ZrPt7 (space group Fm-3m), -3% [111] uniaxial strain; r2SCAN; cell volume per atom: 16 Å³/atom
Fe4Pd3Ni (space group I4/mmm), -1.6% biaxial strain parallel to (001); PBEsol; strain perpendicular to the (001) plane: 1.685 %
GeBi2Te4 (space group R-3m), +2% biaxial strain in (10-10), no Poisson relaxation; r2SCAN+rVV10; theoretical minimum direct band gap: 0.991 eV; vs experimental value: unstrained GeBi2Te4 (R-3m): band gap = 0.2 eV (0 K)
MnAl (space group P4/mmm); MS-PBEl; density of states within about 0.2 eV of the Fermi energy: 0.505 states/eV per atom; mean Fermi velocity ⟨v_F⟩: 5.074 10⁵ m/s; electron spin polarization in an energy window around E_F: -41.98 %; largest single-site spin moment (m_max): 2.591 μB; vs experimental value: MnAl (τ, P4/mmm): ordered moment = 1.94 μB (for Mn)
K4Ta3NbO12 (space group Im-3m); r2SCAN-L; conduction-band effective mass: 0.43 m₀
Co3CuPtNi3 (space group Fmmm); PBEsol; cell volume per atom: 11 Å³/atom
TiTaO4 (space group I-4m2); LAK; density of states within about 0.2 eV of the Fermi energy: 0.301 states/eV per atom; electron spin polarization in an energy window around E_F: 78.47 %; largest single-site spin moment (m_max): 0.708 μB
LiCa2AgCl6 (space group R3), +1% biaxial strain parallel to (0001); optPBE-vdW; conduction-band effective mass: 0.55 m₀
LiLaAu2Zn2 (space group C2/m); r2SCAN; bulk modulus: 79 GPa
YCuF6 (space group R-3); LDA+U; net spin moment: 0.2 Bohr magnetons per atom
Pb6SSeTe4 (space group Cm), -3% biaxial strain in the (100) plane; HSE06; theoretical bandgap energy: 0.9 eV
cooperite (platinum(II) sulfide), -1.5% biaxial strain parallel to (001); LDA; theoretical minimum direct band gap: 0.278 eV; vs experimental value: PtS (tetragonal, B17, P42/mmc): band gap = 0.64 eV (polycrystal, thermal gap, p-type)
Ni12AlP3 (space group P4/mmm), +0.8% biaxial strain parallel to (100); PBEsol; density of states within about 0.4 eV of the Fermi energy: 0.755 states/eV per atom; strain-induced change in total energy: 1.250 meV per atom; avg. in-plane stress (+ = tension): 2.334 GPa
Fe2AgAl3 (space group P4/mmm); HSE03; cell volume per atom: 13 Å³/atom
ScTe (scandium monotelluride) (space group P63/mmc); MACE-MPA-0 (machine-learned potential); cell volume per atom: 25 Å³/atom; vs experimental value: volume = 24.71 Å³/atom (293 K, diffraction)
Al2TeSe (space group P-6m2); r2SCAN+D3(BJ); conduction-band effective mass: 0.55 m₀